Simulation summary

Calculations on cubic CuY (Pm-3m, No. 221) with rev-vdW-DF2 yield a mean atomic volume of 20.6 Å^3/atom.
With HSEsol, we obtain for beta-GaLiO2 a bulk modulus K of 98 GPa.
Calculations on monoclinic TlAsSe2 (P21/c, No. 14) with B3LYP (remark: it relaxed far from the starting structure) yield a theoretical band gap of 2.36 eV.
Calculations on AlScO3 perovskite with r2SCAN0 yield a theoretical smallest direct gap of 7.97 eV.
Calculations on rocksalt CaSe (cell and ions relaxed in r2SCAN+rVV10) with r²SCAN yield a high-frequency dielectric constant of 5.11. As measured, CaSe (Fm-3m) has an electronic permittivity of 5.04 (rock-salt).
With HSE06+D3, we obtain for trigonal TiBr2 (P-3m1, No. 164) a m_spin(Ti) of 1.56 μ_B.
With OFR2, we obtain for B2 ZnTm a unit cell dimension a of 3.461 angstrom. Measurements on ZnTm (Pm-3m) find a = 3.516 Å (CsCl type, 298 K).
With SCAN, we obtain for ZnAs2 (P21/c) a mean atomic volume of 23.2 Å^3/atom. Experiment gives it a volume of 23.29 Å³/atom (diffraction).
Calculations on spinel-type K2HgC4N4 with BLYP yield a modulus of elasticity in shear (isotropic) of 3.56 GPa, a tensile modulus (isotropic) of 9.83 GPa, a polycrystalline Poisson's ratio ν of 0.379, a C11 of 19.3 GPa, a C12 of 10.7 GPa and a C13 of 10.7 GPa.
Calculations on rutile SnO2 (P42/mnm, No. 136) with rVV10 yield a C33 of 363 GPa, a C44 of 82.8 GPa and a C66 of 178 GPa. In the lab, it shows a C33 of 449.6 GPa (single crystal), a C44 of 103.7 GPa (single crystal) and a C66 of 207 GPa (single crystal, ultrasonic pulse superposition).
Calculations on cubic Rh2Y (Fd-3m, No. 227) with MS2 yield a unit cell dimension a of 7.476 angstrom. In the lab, it shows a = 7.488 Å (C15 Cu2Mg type).
Calculations on orthorhombic CuY2BaO5 (Pnma, No. 62) with r2SCAN+rVV10, with HSE06's ε∞ yield an εs of 16.7. Experiment gives CuY2BaO5 (Pnma) a static permittivity of 9.4 (ceramic, microwave frequency).
Calculations on orthorhombic VOCl (Pmmn, No. 59) with revPBE+D3 yield a mean atomic volume of 15.8 Å^3/atom. In the lab, it shows a volume of 16.44 Å³/atom (diffraction).
With RPBE, we obtain for orthorhombic Fe2CoO4 (Imma, No. 74) a formation enthalpy of -1.05 eV/atom. In experiments on Fe2CoO4 (Fd-3m), the formation enthalpy is -1087.4 kJ/mol, or -1.61 eV/atom (298 K).
With G0W0@PBE, we obtain for orthorhombic RbYTe2O6 (Pnma, No. 62) (r2SCAN-optimized structure) a theoretical band gap of 5.13 eV.
Calculations on tetragonal Mo2N (I41/amd, No. 141) with PBE+D3 yield a mean atomic volume of 11.8 Å^3/atom. Experiment gives it a volume of 11.76 Å³/atom (diffraction).
With BEEF-vdW, we obtain for pyrite-type NiSe2 a sound velocity, longitudinal of 4.19 km s⁻¹, a S-wave velocity VS of 2.18 km s⁻¹ and a θD of 277 K. In experiments on it, the Debye temperature is 297 K (calorimetric, near 0 K, from T^3 law).
Calculations on orthorhombic HgCs2Se2 (Pbam, No. 55) (cell and ions relaxed in r2SCAN+rVV10) with DD-RSH-CAM with spin-orbit coupling yield a theoretical smallest direct gap of 3.84 eV. Measurements on HgCs2Se2 (Pbam) find an optical gap of 3.0 eV (at an unstated temperature, by diffuse reflectance, on a powder).
With DD-RSH-CAM with spin-orbit coupling, we obtain for monoclinic Bi3O4Cl (C2/c, No. 15) (r2SCAN-optimized structure) a theoretical band gap of 4.10 eV. When it is measured, the band gap is 3.16 eV (powder, optical absorption edge).
Calculations on rocksalt CaTe with OFR2 yield a bulk modulus K of 42 GPa. When CaTe (Fm-3m) is measured, the bulk modulus is 42 GPa (NaCl type, mean cation polyhedral modulus, equals crystal's by symmetry).
With vdW-DF3-opt2, we obtain for monoclinic VAg3O4 (C2/c, No. 15) a formation enthalpy of -1.22 eV/atom.
Calculations on CeRhIn5 (P4/mmm) with revTPSS yield a m_spin(Ce) of 0.73 μ_B. In the lab, it shows an ordered moment of 0.59 μB (tetragonal HoCoGa5-type, single crystal, for Ce, neutron diffraction refinement).
With r2SCANh, we obtain for trigonal N6H24Sb4S3O12F12 (P3, No. 143) a mean atomic volume of 10.2 Å^3/atom.
With PBE0, we obtain for orthorhombic FeKO2 (Pbca, No. 61) a theoretical smallest direct gap of 5.54 eV.